Task: estimate the r2SCAN result for cubic NbIr₃₁ [Pm3̄m] (spin-paired calculation).
Answer: V/N 14.3 Å3/atom

Task: estimate the r2SCAN result for orthorhombic Li₂ZnSiS₄ [Pna2₁].
Answer: bulk modulus K 48 GPa

Task: estimate the r2SCAN result for orthorhombic IrCuAl₂ [Cmme].
Answer: rigidity modulus 107 GPa and E-modulus 271 GPa

Q: What does r2SCAN give for Co8Al16O [F-43m] (no spin)?
A: The V/N is 13.0 Å3/atom.

Q: What does r2SCAN give for a hexagonal CaNi₂Ge(0001) slab [P6₃/mmc] (spin-paired calculation)?
A: The E_surf is 1.11 J/m2.

In experiments on YPtSb (F-43m), the band gap is 0.16 eV (high-temperature resistivity).
Task: estimate the HSE06 result for half-Heusler yttrium platinum antimonide.
Answer: theoretical minimum vertical gap between the valence and conduction bands 0.88 eV and theoretical electronic band gap Eg with SOC included 0.65 eV

Q: What does r2SCAN give for D019 WCo₃?
A: The largest local moment is 1.13 Bohr magnetons, the saturation magnetisation μ_0M_s is 0.00 T, the magnitude of the spin polarization at the Fermi level is 0.00 % and the energy of the lowest non-ferromagnetic order relative to the ferromagnetic state is -24 meV per magnetic atom.

Task: estimate the r2SCAN result for Sc2Mn3Ir [C2/m].
Answer: heat of formation -0.47 eV per atom

Task: estimate the r2SCAN result for tetragonal Zr₃S [P4₂/n].
Answer: D_calc 6.58 g/cm³, energy relative to competing phases 36 meV per atom, cohesive energy of the solid 5.91 eV per atom and density of states at the Fermi energy 0.63 per eV per atom

Task: estimate the r2SCAN result for a tetragonal SrPd₄Si₄(001) slab [I4/m].
Answer: work function Φ 4.44 eV

Q: What does r2SCAN give for orthorhombic YSeBr [Pmmn]?
A: The D_calc is 4.25 g/cm³, the energy relative to competing phases is -8 meV per atom and the cohesive energy of the solid is 4.85 eV per atom.

Task: estimate the G0W0@r2SCAN result for monoclinic hafnium(IV) chloride [P2/c].
Answer: minimum direct gap from r²SCAN-based G₀W₀ 6.71 eV and G₀W₀/r²SCAN gap difference Eg(direct) − Eg(fundamental) 0.04 eV

Q: What does r2SCAN+rVV10 give for the (001) surface of KRe2O4F7 [P2/c]?
A: The E_surf is 0.15 J/m2.

Q: What does r2SCAN give for triclinic Mg₄TiN₄ [P1̄]?
A: The lowest energy change on exchanging the positions of two dissimilar atoms is 1.23 eV.

Task: estimate the r2SCAN+rVV10 result for a β1-Mg₃In(101̄1) slab.
Answer: work function Φ 3.89 eV

Q: What does PBEsol give for a tetragonal Fe₅AlSi₄(112) slab [P4/mmm] (spin-paired calculation)?
A: The E_surf is 2.63 J/m2.